Simulation summary

According to HSEsol, the (110) surface plane of ZnScMg₂ (P4mm) (8.9 Å slab) has a computed band-gap energy of 0.00 eV.
According to HISS, the (101̄0) surface plane of Ag₂RhMg₃ (P3̄m1) (3.9 Å slab) has a computed band-gap energy of 0.00 eV.
According to HSE06, AlSc₆N₇ (C2/m) has a computed band-gap energy of 1.17 eV.
At the r²SCAN+rVV10+SOC level, Ru₆WTi₅ (Immm) shows a computed band-gap energy of 0.00 eV.
According to GGA-PBEsol, VHfTa₂C₃ (P1) has a computed band-gap energy of 0.00 eV.
At the GGA-PBEsol level, the (100) surface of SrSbO2Cl (Cmcm) (11.3 Å film) shows a computed band-gap energy of 1.84 eV.
According to HSE06, the (110) surface plane of Pd₄Pt₅Ru (P4/mmm) (3.9 Å slab) has a computed band-gap energy of 0.00 eV.
According to HSEsol, Pd₂Ta (I4/mmm) has a computed band-gap energy of 0.00 eV.
According to HISS, the (001) surface of Ni3P (Cmcm) (16.4 Å film) has a computed band-gap energy of 0.00 eV. Experiment gives bulk Ni3P (I-4) a band gap of 0 eV (a metal, no gap).
At the GGA-PBEsol level, the (100) surface plane of B11 AuTi (8.3 Å slab) shows a computed band-gap energy of 0.00 eV.
At the PBEsol+DMFT level, Co₃CSn (R3̄m) shows a computed band-gap energy of 0.00 eV.
At the MS-B86bl level, the (110) surface of NbVRu2 (P4/mmm) (6.2 Å film) shows a computed band-gap energy of 0.00 eV.
At the HSE06 level, the (001) surface plane of Al₂GaMg₂ (P2/m) (20.7 Å slab) shows a computed band-gap energy of 0.00 eV.
According to BLYP, BiAu₂NaRb₃Sb (Pm) has a computed band-gap energy of 0.79 eV.
At the r²SCAN level, the (110) surface plane of NiAuSb (F4̄3m) (10.6 Å slab) shows a computed band-gap energy of 0.00 eV.
At the HSE12s level, Y₈C₃N (R3̄m) shows a computed band-gap energy of 0.00 eV.
At the GGA-PBEsol level, the (100) surface plane of Sn₂Al₂Ba₃ (Immm) (9.1 Å slab) shows a computed band-gap energy of 0.00 eV.
According to GGA-PBEsol, the (010) surface plane of Hf₃Co₂Ge₄ (C2/m) (4.0 Å slab) has a computed band-gap energy of 0.00 eV.
According to HSE06, the (101̄0) surface plane of Al₂Ir₃Mn (P3̄m1) (7.3 Å slab) has a computed band-gap energy of 0.00 eV.
At the sX-LDA level, IrAl3 (Pnma) shows a computed band-gap energy of 0.00 eV.
According to optB86b-vdW, the (100) surface plane of Al₅W₂ (P4/mbm) (18.2 Å slab) has a computed band-gap energy of 0.00 eV.
At the r²SCAN0 level, Mg2Cd2Zn4Te5Se3 (Pm) shows a computed band-gap energy of 2.68 eV.
According to r²SCAN, the (110) surface of SnSe (I4/mmm) (12.1 Å film) has a computed band-gap energy of 0.16 eV. Measurements on SnSe (Pnma) find a band gap of 0.92 eV (single crystal, grown by chemical vapour transport).
At the rMS-RPBEl level, the (110) surface plane of PbRhZrLi (F4̄3m) (9.2 Å slab) (remark: doubtful: the gap is so narrow that the bands may be crossed or inverted) shows a computed band-gap energy of 0.03 eV.
At the HSE06 level, the (110) surface of MnRuIrGe (F-43m) (6.3 Å film) shows a computed band-gap energy of 0.00 eV.
At the SCAN+rVV10 level, the (11-20) surface of Pd2In3 (P-3m1) (6.8 Å film) shows a computed band-gap energy of 0.00 eV.
According to HISS, the (110) surface plane of ZnCdSSe (Pmn2₁) (14.0 Å slab) has a computed band-gap energy of 2.90 eV. In the lab, Cd0.5Zn0.5S0.5Se0.5 (wurtzite, P63mc) shows a band gap of 2.43 eV (film, 300 K, optical transmission).
At the r²SCAN+rVV10 level, the (001) surface plane of TaZr₂Ge₆ (C222) (13.9 Å slab) shows a computed band-gap energy of 0.00 eV.
According to HSE06, the (001) surface plane of In₂NaI₃ (Immm) (14.3 Å slab) has a computed band-gap energy of 2.47 eV.
At the HSE06 level, PtTa₄ (I4/m) shows a computed band-gap energy of 0.00 eV.
At the GGA-PBEsol level, the (110) surface plane of GaIrFeTi (F4̄3m) (8.4 Å slab) shows a computed band-gap energy of 0.00 eV.
According to r²SCAN+D3(BJ)-ATM, the (100) surface plane of Zn₂MgS₂Se (Imm2) (11.7 Å slab) has a computed band-gap energy of 2.90 eV.